First-principles data

At the DFT (PBE) level, BrCu2KP (space group I4mm) (under 2 GPa pressure) (remark: doubtful) shows a cell length c of 14.57 Å. According to DFT (PBEsol), InN2Tl (space group P3m1) ((10-10) in-plane biaxial strain of +1%) has a cell length c of 11.78 Å, a calculated density of 8.749 g/cm³, an avg. NN distance rNN of 2.190 Å, a smallest first-neighbour distance of nitrogen of 2.165 Å, a maximum first-shell N–neighbour separation r_max of 2.266 Å and an εzz (z normal to the (10-10) plane) of -0.950 %. At the DFT (PBE) level, AlN4Sc3 (space group R-3m) (-0.5% uniaxial deformation along [11-20]) shows a cell length c of 30.51 Å, a calculated density of 4.212 g/cm³, an avg. NN distance rNN of 2.190 Å, a smallest first-neighbour distance of aluminum of 2.122 Å, a maximum first-shell Al–neighbour separation r_max of 2.141 Å and an average lateral strain of 0.109 %. According to DFT (PBEsol), MnSe (space group P63/mmc) (at 8 GPa) (remark: not the ground state; doubtful) has a cell length c of 5.520 Å. As measured, MnSe (NiAs type, P63/mmc) at ambient pressure has a = 3.87, c = 6.3 Å (powder, 4.2 K, neutron diffraction). At the DFT (PBEsol) level, cadmium thiogallate (CdGa2S4) (-1.5% uniaxial deformation along [100]) shows a cell length c of 10.35 Å, a calculated density of 4.054 g/cm³, an avg. NN distance rNN of 2.333 Å, a smallest first-neighbour distance of cadmium of 2.510 Å, a maximum first-shell Cd–neighbour separation r_max of 2.513 Å and an average lateral strain of 0.507 %. When unstrained CdGa2S4 (I-4) is measured, c = 10.172 Å. When unstrained CdGa2S4 (defect chalcopyrite, I-4) is measured, the density is 4.03 g/cm³. At the PBE+D3(BJ) level, PbF4 (space group I4/mmm) (remark: doubtful) shows a cell length c of 8.228 Å. Experiment gives PbF4 (I4/mmm) a = 4.247, c = 8.028 Å. At the r2SCAN meta-GGA level, Nb4Ru8TaTi3 (space group P4mm) ((100) in-plane biaxial strain of +1%) shows a cell length c of 26.38 Å, a calculated density of 10.09 g/cm³, an avg. NN distance rNN of 2.683 Å, a smallest first-neighbour distance of niobium of 2.709 Å, a maximum first-shell Nb–neighbour separation r_max of 3.437 Å and an εzz (z normal to the (100) plane) of -0.740 %. According to DFT (PBEsol), CuSe (space group Cmcm) (+0.8% biaxial strain in the (001) plane) (remark: doubtful) has a cell length c of 16.72 Å and an εzz (z normal to the (001) plane) of -0.584 %. According to DFT (PBEsol), GeSi5Sn2 (space group R3m) ((100) in-plane biaxial strain of +2%) has a cell length c of 81.31 Å, a calculated density of 3.834 g/cm³, an avg. NN distance rNN of 2.441 Å, a smallest first-neighbour distance of tin of 2.542 Å, a maximum first-shell Sn–neighbour separation r_max of 2.689 Å and an εzz (z normal to the (100) plane) of -1.107 %. At the DFT (PBE) level, Li2S4SnZn (space group I-42m) (+1.5% uniaxial deformation along [100]) shows a cell length c of 11.53 Å, a calculated density of 3.118 g/cm³, an avg. NN distance rNN of 2.397 Å, a smallest first-neighbour distance of tin of 2.438 Å, a maximum first-shell Sn–neighbour separation r_max of 2.438 Å and an average lateral strain of -0.596 %. In experiments on unstrained Li2S4SnZn (phase not stated), the density is 3.173 g/cm³ (calculated from X-ray cell). At the DFT (PBEsol) level, C2NbSi (space group R3m) (+1.5% uniaxial deformation along [1-100]) shows a cell length c of 16.51 Å, a calculated density of 4.925 g/cm³, an avg. NN distance rNN of 1.958 Å, a smallest first-neighbour distance of niobium of 2.043 Å, a maximum first-shell Nb–neighbour separation r_max of 2.155 Å and an average lateral strain of -0.356 %. According to DFT (PBEsol), hexagonal Mg2Ni ((10-10) in-plane biaxial strain of +1.5%) has a cell length c of 13.27 Å, a calculated density of 3.502 g/cm³, an avg. NN distance rNN of 2.626 Å, a smallest first-neighbour distance of nickel of 2.562 Å, a maximum first-shell Ni–neighbour separation r_max of 2.695 Å and an εzz (z normal to the (10-10) plane) of -0.961 %. Experimentally, unstrained Mg2Ni (hexagonal, P6222) has a = 5.19, c = 13.22 Å and a density of 3.43 g/cm³ (calculated from unit cell). At the DFT (PBEsol) level, Fe2PtNi9 (space group P4/mmm) (+1.5% biaxial strain in the (100) plane) shows a cell length c of 10.69 Å, a calculated density of 10.43 g/cm³, an avg. NN distance rNN of 2.453 Å, a smallest first-neighbour distance of nickel of 2.429 Å, a maximum first-shell Ni–neighbour separation r_max of 2.606 Å and an εzz (z normal to the (100) plane) of -1.801 %. At the PBE+D3(BJ) level, ReSSe (space group P-3m1) (remark: doubtful) shows a cell length c of 12.54 Å. According to DFT (PBEsol), Co3Nb2Ru3 (space group P-4m2) (-0.5% uniaxial deformation along [100]) has a cell length c of 7.422 Å, a calculated density of 10.68 g/cm³, an avg. NN distance rNN of 2.607 Å, a smallest first-neighbour distance of niobium of 2.595 Å, a maximum first-shell Nb–neighbour separation r_max of 2.672 Å and an average lateral strain of 0.193 %. According to DFT (PBE), SnSi4C5 (space group I-4m2) (-0.75% biaxial strain in the (100) plane) has a cell length c of 22.52 Å, a calculated density of 4.245 g/cm³, an avg. NN distance rNN of 1.924 Å, a smallest first-neighbour distance of tin of 2.125 Å, a maximum first-shell Sn–neighbour separation r_max of 2.128 Å and an εzz (z normal to the (100) plane) of 0.267 %. According to DFT (PBE), LiAsF6 (space group R-3) (+1% biaxial strain in the (10-10) plane) has a cell length c of 13.41 Å, a calculated density of 3.122 g/cm³, an avg. NN distance rNN of 1.810 Å, a smallest first-neighbour distance of fluorine of 1.773 Å, a maximum first-shell F–neighbour separation r_max of 1.773 Å and an εzz (z normal to the (10-10) plane) of -0.341 %. In the lab, unstrained LiAsF6 (R-3) shows a = 5.016, c = 13.028 Å (powder XRD). At the DFT-LDA level, BGaPSb (space group P3m1) ((10-10) in-plane biaxial strain of -0.8%) shows a cell length c of 6.174 Å, a calculated density of 5.269 g/cm³, an avg. NN distance rNN of 2.125 Å, a smallest first-neighbour distance of antimony of 2.273 Å, a maximum first-shell Sb–neighbour separation r_max of 2.281 Å and an εzz (z normal to the (10-10) plane) of 0.327 %. At the DFT (PBE) level, zircon-type hafnium(IV) silicate (+2.4% uniaxial deformation along [100]) shows a cell length c of 5.974 Å, a calculated density of 6.658 g/cm³, an avg. NN distance rNN of 1.725 Å, a smallest first-neighbour distance of oxygen of 1.641 Å, a maximum first-shell O–neighbour separation r_max of 1.643 Å and an average lateral strain of -0.376 %. In experiments on unstrained HfSiO4 (hafnon (zircon type), I41/amd), a = 6.572, c = 5.963 Å (synthetic). In experiments on unstrained HfSiO4 (hafnon, I41/amd), the density is 6.97 g/cm³ (calculated from X-ray cell, synthetic). At the DFT (PBE) level, AlIn3O6 (space group R3) ((11-20) in-plane biaxial strain of -0.8%) shows a cell length c of 14.15 Å, a calculated density of 6.547 g/cm³, an avg. NN distance rNN of 2.009 Å, a smallest first-neighbour distance of oxygen of 1.922 Å, a maximum first-shell O–neighbour separation r_max of 2.308 Å and an εzz (z normal to the (11-20) plane) of 0.652 %. At the DFT (PBE) level, copper aluminum dioxide (CuAlO2) (space group P4mm) (remark: doubtful) shows a cell length c of 3.314 Å. At the DFT (PBEsol) level, rhombohedral double perovskite Ba2BiO6Ta ((10-10) in-plane biaxial strain of +1.6%) shows a cell length c of 14.88 Å, a smallest first-neighbour distance of oxygen of 1.995 Å and a maximum first-shell O–neighbour separation r_max of 2.005 Å. According to rVV10, CdO (space group P4/nmm) (remark: doubtful) has a cell length c of 3.249 Å. At the DFT-LDA level, CaClMoS2 (space group I-4m2) (+1.5% uniaxial deformation along [100]) shows a cell length c of 15.54 Å, a calculated density of 3.416 g/cm³, an avg. NN distance rNN of 2.437 Å, a smallest first-neighbour distance of sulfur of 2.259 Å, a maximum first-shell S–neighbour separation r_max of 2.269 Å and an average lateral strain of -0.430 %. At the DFT (PBE) level, O5Rb2Sn2 (space group P4/mmm) (+1.2% uniaxial deformation along [100]) shows a cell length c of 9.313 Å, a calculated density of 5.344 g/cm³, an avg. NN distance rNN of 2.239 Å, a smallest first-neighbour distance of tin of 2.026 Å, a maximum first-shell Sn–neighbour separation r_max of 2.075 Å and an average lateral strain of -0.489 %. According to DFT (PBEsol), diindium selenide (In2Se) (space group I4/mmm) (remark: doubtful) has a cell length c of 6.503 Å. At the DFT (PBEsol) level, scheelite-type hafnium germanate (remark: doubtful) shows a cell length c of 10.44 Å. Measurements on it find a = 4.862, c = 10.497 Å (diffraction). At the rev-vdW-DF2 level, ZnO (space group P4/mmm) (-1% biaxial strain in the (001) plane) (remark: doubtful) shows a cell length c of 3.565 Å and an εzz (z normal to the (001) plane) of -0.147 %. According to DFT (PBE), Sr3Ru2O7 (space group I4/mmm) (+1% uniaxial strain along [100]) has a cell length c of 20.38 Å, a calculated density of 5.912 g/cm³, an avg. NN distance rNN of 2.136 Å, a smallest first-neighbour distance of strontium of 2.448 Å, a maximum first-shell Sr–neighbour separation r_max of 2.831 Å and an average lateral strain of -0.191 %. Experimentally, unstrained Sr3Ru2O7 (I4/mmm) has a = 3.887, c = 20.732 Å (295 K, powder X-ray diffraction). At the DFT (PBEsol) level, ScAlN2 (space group R-3m) (+0.5% biaxial strain in the (10-10) plane) shows a cell length c of 14.75 Å, a calculated density of 4.229 g/cm³, an avg. NN distance rNN of 2.106 Å, a smallest first-neighbour distance of nitrogen of 2.078 Å, a maximum first-shell N–neighbour separation r_max of 2.197 Å and an εzz (z normal to the (10-10) plane) of -0.256 %. According to DFT (PBE), AlInO2Ti4 (space group P-6m2) ((10-10) in-plane biaxial strain of +1.6%) has a cell length c of 14.44 Å, a calculated density of 5.396 g/cm³, an avg. NN distance rNN of 2.336 Å, a smallest first-neighbour distance of indium of 2.979 Å, a maximum first-shell In–neighbour separation r_max of 3.039 Å and an εzz (z normal to the (10-10) plane) of -1.121 %. At the rev-vdW-DF2 level, MoS2Te2W (space group P-6m2) ((10-10) in-plane biaxial strain of -0.5%) shows a cell length c of 13.14 Å, a calculated density of 7.825 g/cm³, an avg. NN distance rNN of 2.580 Å, a smallest first-neighbour distance of tungsten of 2.712 Å, a maximum first-shell W–neighbour separation r_max of 2.716 Å and an εzz (z normal to the (10-10) plane) of 0.446 %.